DFT results

Ti3NbB4 in Cm by hybrid DFT (HSE06) → cell volume per atom 10.7 Å^3/atom
orthorhombic ordered Sn0.25Si0.75 in Pmmn by hybrid DFT (HSE06) → calculated direct band gap 0.940 eV
cubic Ba2MnO6Te in Fm-3m, (001) biaxial strain, ε = -1.5% by hybrid DFT (HSE06) (remark: not the ground state) → largest atomic spin magnetic moment 4.393 Bohr magnetons, strain energy per atom 4.029 meV per atom, average of the two in-plane principal stresses (tension taken as positive) -3.206 GPa; vs lab value: unstrained Ba2MnO6Te (Fm-3m): ordered moment 4.34 μB (for Mn, 2.1 K, neutron powder diffraction)
tetragonal AgCu2PS4 in I-42m by B1WC → calculated band gap 2.45 eV
orthorhombic Ir2Mn in Cmmm by DFT (r2SCAN) → min. optical phonon freq. at Γ (imag. as negative) 97.73 cm^-1
cubic mercuric peroxide in Pa-3 by DFT (r2SCAN) → cell volume per atom 13.8 Å^3/atom; vs lab value: HgO2 (Pbca): volume 14.62 Å³/atom (diffraction)
tetragonal Cu2Ge4MoTi in P4mm by TPSS → calculated band gap 0.00 eV
hexagonal CuRbS in P6_3/mmc by DFT (r2SCAN) → electron effective mass 0.19 m0
tetragonal GeO8Zr3 in I-42m, (110) biaxial strain, ε = -2% by rigid-ion Morse (force field) → strain energy per atom 10.16 meV per atom, average of the two in-plane principal stresses (tension taken as positive) -7.724 GPa
trigonal OSc6Sn2 in P-3m1 by DFT-PBEsol → elastic stiffness c33 161.1 GPa, elastic stiffness c44 55.35 GPa, Poisson's ratio (Hill) 0.247, polycrystalline longitudinal sound velocity 5.627 km s⁻¹, transverse wave speed c_T in a polycrystalline solid 3.260 km s⁻¹, elastic Debye temperature θ_D 402.2 K
triclinic SSe2Sn3Te3 in P1 by DFT (LDA) → density of electronic states g(E) within roughly 0.4 eV on either side of the Fermi level 0.536 states/eV per atom, isotropic shear modulus μ (Hill approximation) 12.45 GPa, Young's modulus E in the Hill approximation 33.64 GPa, highest phonon frequency at q = 0 for the cell used in the calculation 245.3 cm^-1, Poisson's ratio (Hill) 0.352
monoclinic Cd5S4Te2Zn in Cm by PET-MAD-S 1.6+D3(BJ) (machine-learned potential) → enthalpy of formation -0.74 eV per atom